Simulation summary

Formula & Symmetry & Method & Volume [Å³/atom] & experiment \\
\hline
monoclinic Pb$_{29}$O$_{50}$ & C2/m & r²SCAN+rVV10 & 16 & - \\
orthorhombic Bi$_{2}$Te$_{3}$ & Fddd & GGA-PBE & 39 & Bi2Te3 (R-3m): volume = 33.95 Å³/atom (diffraction) \\
monoclinic MoO$_{2}$ & - & GGA-PBEsol & 11 & volume = 10.96 Å³/atom (diffraction) \\
orthorhombic InSbO$_{2}$ & Imma & HSE06+D3 & 17 & - \\
LaBi3O2Se4 & R3m & HSE06+D3 & 23 & - \\
tetragonal Ba$_{2}$IBrF$_{2}$ & P4/nmm & r²SCAN & 28 & - \\
half-Heusler SnAlLi & - & GGA-PBE & 22 & - \\
monoclinic Li$_{8}$Sb$_{2}$O$_{10}$ & Pc & r²SCAN & 9 & - \\
trigonal CdBi$_{2}$O$_{6}$ & P$\bar{3}$1m & r²SCAN+rVV10 & 15 & CdBi2O6 (P321): volume = 13.93 Å³/atom (diffraction) \\
orthorhombic Be$_{2}$Pt & Pnma & r²SCAN & 10 & - \\
ZnCs4As2 & No. 166 & r²SCAN & 46 & - \\
trigonal Ga$_{2}$Ni$_{2}$S$_{5}$ & P$\bar{3}$m1 & r²SCAN & 19 & - \\
tetragonal Cu$_{2}$Re$_{3}$Ti$_{2}$ & I4/mmm & r²SCAN & 14 & - \\
monoclinic BaSCNCl & P2$_{1}$/m & r²SCAN & 24 & volume = 23.32 Å³/atom (diffraction) \\
monoclinic Tl$_{3}$BS$_{3}$ & P2$_{1}$/m & r²SCAN+rVV10 & 25 & volume = 24.98 Å³/atom (diffraction) \\
hexagonal GdO$_{3}$H$_{3}$ & P6$_{3}$/m & GGA-PBE & 9 & volume = 9.00 Å³/atom (diffraction) \\
monoclinic VO & C2/m & r²SCAN+U & 10 & VO (Fm-3m): volume = 8.74 Å³/atom (diffraction) \\
rhombohedral MoV$_{3}$Lu$_{4}$O$_{14}$ & R$\bar{3}$m & r²SCAN+U & 11 & - \\
triclinic ordered W$_{0.25}$Mo$_{0.75}$O$_{2}$ & P1 & r²SCAN & 11 & - \\
K2NiF4-type ZnRb$_{2}$F$_{4}$ & - & HSEsol & 16 & - \\
tetragonal Sn$_{5}$Pb$_{4}$Cs$_{4}$ & I4mm & r²SCAN & 47 & - \\
GaMo4S8 & F-43m & GGA-PBE & 18 & volume = 17.77 Å³/atom (diffraction) \\
La2PtSn6 & Cmmm & r²SCAN & 28 & - \\
tetragonal IrNiEu & P4$_{1}$22 & r²SCAN & 17 & - \\
AgF2 & I-4m2 & r²SCAN & 17 & AgF2 (Pbca): volume = 13.59 Å³/atom (diffraction) \\
HgS & P3221 & GGA-PBE & 28 & volume = 23.55 Å³/atom (diffraction) \\
rhombohedral MnLa$_{2}$H$_{7}$ & R$\bar{3}$m & r²SCAN & 15 & - \\
Th3Rh2CdPb3 & P63mc & r²SCAN & 27 & - \\
cubic AgNaCs$_{2}$Cl$_{6}$ & Fm$\bar{3}$m & r²SCAN+rVV10 & 28 & - \\
K2WCl6 & Fm-3m & GGA-PBE & 28 & - \\
hexagonal Bi$_{2}$Cs & P6$_{3}$/mmc & GGA-PBE & 40 & - \\
Na3As-type Li$_{3}$P & - & LAK & 15 & volume = 14.63 Å³/atom (167 K, diffraction) \\